Calculated properties

Formula; Symmetry; Case; Theory; Remark; E_f [eV/atom]; measured
Pb2CdBeTe4; P3m1; -; DFT-r2SCAN; -; -0.31; -
Ge2TiSe2Te2; C2/m; -; DFT (LDA); doubtful: it includes the strain energy of another functional's geometry; -0.26; -
NbPd2Al; P4/mmm; -; DFT-PBEsol; -; -0.63; -
CoIrNi2Si4; Pmm2; -; DFT-r2SCAN; doubtful: it includes the strain energy of another functional's geometry; -0.43; -
Zr2Rh4NiPd; Cmmm; -; MS0; doubtful: it includes the strain energy of another functional's geometry; -0.71; -
Na2WBr6; Fm-3m; -; MACE-MPA-0 (machine-learned potential); -; -1.02; -
HfSe2; R-3m; -; SevenNet-l3i5 (machine-learned potential); doubtful: it includes the strain energy of another functional's geometry; -1.34; -
LaScO2Se; Cmcm; -; MACE-MPA-0 (machine-learned potential); -; -3.10; -
B2Al5As4Sb3; R3m; -; OFR2; doubtful: it includes the strain energy of another functional's geometry; -0.08; -
Fe8Al2Si; C2/m; ferromagnetic; DFT-r2SCAN; doubtful: it includes the strain energy of another functional's geometry; -0.09; -
Mo4Al; I4/m; -; DFT (LDA); doubtful: it includes the strain energy of another functional's geometry; -0.10; -
PdS; P63/mmc; -; DFT (LDA); -; -0.34; PdS (P42/m): formation enthalpy = -75 kJ/mol
TaWCo2; P21/m; -; DFT-PBEsol; -; -0.06; -
PbSnHg2Se4; R3m; -; DFT-r2SCAN; -; -0.33; -
Pb3HgTe4; P4/mmm; -; DFT-r2SCAN; -; -0.36; -
Pb4SnS3Se2; I4/mmm; -; LAK; doubtful: it includes the strain energy of another functional's geometry; -0.65; -
TiNi3; Pmmn; -; TPSS; doubtful: it includes the strain energy of another functional's geometry; -0.44; TiNi3 (P63/mmc): formation enthalpy = -140.16 kJ/mol (298 K)
Cu2AgInTiSe4; P-42m; -; DFT-r2SCAN; -; -0.56; -
NiCu2Sn4; R-3m; -; PET-OMat-S (machine-learned potential); -; -0.05; -
CoPt4Ni8; C2/m; -; DFT-r2SCAN; doubtful: it includes the strain energy of another functional's geometry; -0.08; -
TiVSi; P4/nmm; -; RPA@r2SCAN; -; -0.64; -
SrBiSeS; R3m; -; PET-OMat-S (machine-learned potential); -; -0.99; -
AlGaTe3; Pmm2; -; DFT (LDA); doubtful: it includes the strain energy of another functional's geometry; -0.29; -
Ti2Mo2C3N; R-3m; -; r2SCAN+rVV10; -; -0.79; -
CoGe2; C2/m; -; DFT-r2SCAN; -; 0.04; -
Pb4HgTe5; C2/m; -; MACE-MPA-0 (machine-learned potential); -; -0.34; -
Pt2Al3; P-3m1; -; DFT-PBEsol; -; -1.00; formation enthalpy = -475 kJ/mol (quoted from the de Boer and Pretorius compilations)
Pt5Al3; Cmmm; -; r2SCAN+SOC; -; -0.92; Pt5Al3 (Pbam): formation enthalpy = -704 kJ/mol (quoted from the de Boer and Pretorius compilations)
BaZrTi2O7; C2; -; SevenNet-0 (machine-learned potential); -; -3.17; -
Ag2In4BiSbTe4; C222; -; BEEF-vdW; -; -0.19; -
BaIrSn; P4/nmm; -; BLYP; doubtful: it includes the strain energy of another functional's geometry; -0.41; -
UCuSb2; P4/nmm; -; DFT-r2SCAN; -; -0.41; -